Q: What does DFT (r2SCAN) give for AlN (P3m1)?
A: The theoretical smallest direct band-gap energy Eg,dir is 4.02 eV.
In experiments on AlN (F-43m), the smallest direct gap is 5.93 eV (film, spectroscopic ellipsometry).

Q: What does DFT (r2SCAN) give for Ca3As2O6 (P21/c)?
A: The theoretical smallest direct band-gap energy Eg,dir is 4.02 eV.

Task: estimate the hybrid DFT (HSE06) result for AuAlS2 (I-42d).
Answer: theoretical smallest direct band-gap energy Eg,dir 1.91 eV and bandgap calculated with spin–orbit coupling (SOC) 1.77 eV

Task: estimate the DFT (r2SCAN) result for strontium orthotellurate (P21/c).
Answer: theoretical smallest direct band-gap energy Eg,dir 4.24 eV

Q: What does hybrid DFT (HSE06) give for tellurium dioxide (P-3m1)?
A: The theoretical smallest direct band-gap energy Eg,dir is 2.39 eV.
Measurements on TeO2 (alpha-TeO2 (paratellurite), P41212) find a smallest direct gap of 3.79 eV (powder, diffuse reflectance spectroscopy).

Task: estimate the hybrid DFT (HSE06) result for G-La2Si2O7 (P21/c).
Answer: theoretical smallest direct band-gap energy Eg,dir 6.94 eV and bandgap calculated with spin–orbit coupling (SOC) 6.94 eV

Q: What does hybrid DFT (HSE06) give for Ba3SiTe5 (Pnma)?
A: The theoretical smallest direct band-gap energy Eg,dir is 1.89 eV.

Task: estimate the hybrid DFT (HSE06) result for RbGdHf2O6 (Cmc21).
Answer: theoretical smallest direct band-gap energy Eg,dir 6.04 eV and bandgap calculated with spin–orbit coupling (SOC) 5.81 eV

Task: estimate the hybrid DFT (HSE06) result for Bi2Nb3Te5 (R3m).
Answer: theoretical smallest direct band-gap energy Eg,dir 1.14 eV

Task: estimate the r²SCANh result for CdSn3GeTe4Se (P3m1).
Answer: theoretical smallest direct band-gap energy Eg,dir 0.51 eV and crystal density 5.96 g/cm^3

Task: estimate the hybrid DFT (HSE06) result for K3InSb2 (Ibam).
Answer: theoretical smallest direct band-gap energy Eg,dir 1.45 eV

Task: estimate the r²SCANh result for silicon mononitride (Pbca).
Answer: theoretical smallest direct band-gap energy Eg,dir 3.33 eV, crystal density 2.98 g/cm^3 and E_compound − E_competing phases 160 meV atom⁻¹
When SiN (phase not stated) is measured, the density is 3.17 g/cm³ (silicocyanogen, (Si2N2)x).

Task: estimate the hybrid DFT (HSE06) result for Cu2Mg2CdTe4 (P-3m1).
Answer: theoretical smallest direct band-gap energy Eg,dir 1.58 eV

Q: What does hybrid DFT (HSE06) give for NaSbTe2 (R-3m)?
A: The theoretical smallest direct band-gap energy Eg,dir is 1.45 eV and the bandgap calculated with spin–orbit coupling (SOC) is 0.97 eV.
When NaSbTe2 (alloy, Fm-3m) is measured, the band gap is 0.47 eV.

Q: What does hybrid DFT (HSE06) give for Tl2PbBiIn3S8 (C2/m)?
A: The theoretical smallest direct band-gap energy Eg,dir is 0.49 eV.

Task: estimate the hybrid DFT (HSE06) result for Li4CdP2 (Cc).
Answer: theoretical smallest direct band-gap energy Eg,dir 1.78 eV